Crystal & Symmetry & Case & Theory & Remark & Result & lab value \\
\hline
VTiS2Se2 & P-3m1 & - & rVV10 & - & bulk modulus 40 GPa & - \\
B1 InP & - & -2.25% uniaxial strain along [111] & hybrid DFT (HSE06) & - & density of states within about 0.2 eV of the Fermi level 0.429 states/eV per atom; mean Fermi velocity 7.690 10⁵ m/s; energy relative to the unstrained cell 2.694 meV/atom; uniaxial stress, positive in tension -2.047 GPa & - \\
Ga6RhLa & P4/mmm & - & PET-OMAD-S (machine-learned potential) & - & elastic constant C44 28.24 GPa; Poisson's ratio (Hill average) 0.358; longitudinal speed of sound in a polycrystal 3.914 km/s; transverse speed of sound in a polycrystal 1.839 km/s; elastic Debye temperature 233.5 K & - \\
rhombohedral TiBaO3 & R3m & - & DFT (r2SCAN) & - & lattice constant a 5.677 Å; lattice constant c 6.980 Å; density 5.962 g/cm³; mean distance to the nearest neighbour 2.067 Å; shortest distance from Ti to its first shell of neighbours 1.888 Å & a = 5.655, c = 6.953 Å (diffraction); TiBaO3 (P4mm): density 6.02 g/cm³ (300 K) \\
HfSc2N3 & P-3m1 & - & PET-OMat-S (machine-learned potential) & without LO-TO splitting & highest zone-center phonon 546 cm⁻¹ & - \\
ordered KGa0.5In0.5O2 & P2/m & - & r²SCAN+D3(BJ)-ATM & - & static dielectric constant 12.0 & - \\
HfSrN2 & P4/nmm & - & optB88-vdW & - & volume 16.7 Å³ per atom & - \\
Y4In3GaSe2 & Pm & - & DFT (PBEsol) & without LO-TO splitting & highest zone-center phonon 234 cm⁻¹ & - \\
CH3Cl & Cmc2_1 & - & HSE06+D3 & - & lowest optical phonon at the zone centre (negative if imaginary) 57.60 cm⁻¹ & - \\
ordered In0.5Al0.25Ga0.25Sb0.25As0.75 & Cm & - & DFT (PBEsol) & - & shear modulus (Hill average) 29.72 GPa; Young's modulus (Hill average) 76.05 GPa; Poisson's ratio (Hill average) 0.280; Vickers hardness (empirical estimate) 4.487 GPa; longitudinal speed of sound in a polycrystal 4.316 km/s; transverse speed of sound in a polycrystal 2.388 km/s & - \\
MgCd2HgTe4 & P3m1 & - & r²SCAN-L & - & volume 35.2 Å³ per atom & - \\
CoFe3Ca2Si4 & C222 & - & rVV10 & - & magnetic moment 0.12 μB per atom & - \\